First-principles data

HSE06@PBE gives MgCdSn2O6 [R3] (+0.75% biaxial strain in the (10-10) plane) a computed VBM–CBM gap of 3.29 eV.
PBEsol gives Hf₂NbGeO₈ [C2/m, #12] a formation energy from the elements of -2.75 eV atom⁻¹.
MACE-MPA-0 (machine-learned potential) gives HfCo₆Si₂Ge₄ [P-6m2, #187] (remark: without LO-TO splitting) an ω_max(Γ) of 377 cm⁻¹.
r2SCAN gives wolframite nickel tungstate (remark: not the ground state) an a of 4.583 Å, a length of lattice vector b of 5.661 Å, a lattice parameter c of 4.903 Å, a crystallographic density Dx of 8.004 g/cc, an average nearest-neighbor distance ⟨dNN⟩ of 1.874 Å and a β (conventional cell) of 90.16 degrees. As measured, NiWO4 (P2/c) has a = 4.599, c = 4.907 Å (monoclinic wolframite, diffraction, on the paper's own axes).
r2SCAN gives SiSn [Pm-3m, #221] an average Fermi velocity of 14.08 10⁵ m/s and an energy relative to the P3m1 phase of 510.9 meV per atom.
r2SCAN predicts that mercury(II) oxide (HgO) [F-43m, #216] has a cell volume per atom of 18.0 Å3/atom. Measurements on HgO (Imm2) find a volume of 16.13 Å³/atom (diffraction).
r2SCAN gives FePtNi₂ [Pmmm, #47] (-0.8% biaxial strain in the (001) plane) a density of electronic states g(E) within roughly 0.2 eV on either side of the Fermi level of 0.752 states/eV per atom, an average Fermi velocity of 3.470 10⁵ m/s, a DOS spin polarization near EF of -56.91 % and a maximum site-projected spin moment of 3.119 μ_B.
GFN1-xTB (tight binding) predicts that SiGe [Pmma, #51] (+2.4% biaxial strain in the (100) plane) has a computed VBM–CBM gap of 0.00 eV. Measurements on Si0.5Ge0.5 (alloy, amorphous) find an optical gap of 1.43 eV (film, hydrogenated a-Si,Ge:H, about 50 at.% Ge, magnetron sputtered, Tauc plot).
PBE+U predicts that Zn2Mn3O8 [C2/m] has a formation energy from the elements of -1.83 eV atom⁻¹.
PET-OMAD-S (machine-learned potential) gives Li₇SbO₆ [R3, #146] an elastic constant C44 of 69.17 GPa, a ν_VRH of 0.230, a longitudinal sound velocity vl (polycrystalline) of 7.098 km/s, a polycrystalline shear wave velocity of 4.201 km/s and a Debye temperature from elastic wave velocities of 660.0 K.
PBEsol gives AgInPt₃O₈ [R3m, #160] a formation energy from the elements of -0.70 eV atom⁻¹.
r2SCAN gives HfZrN₂ [P-6m2, #187] a density of electronic states g(E) within roughly 0.2 eV on either side of the Fermi level of 0.247 states/eV per atom.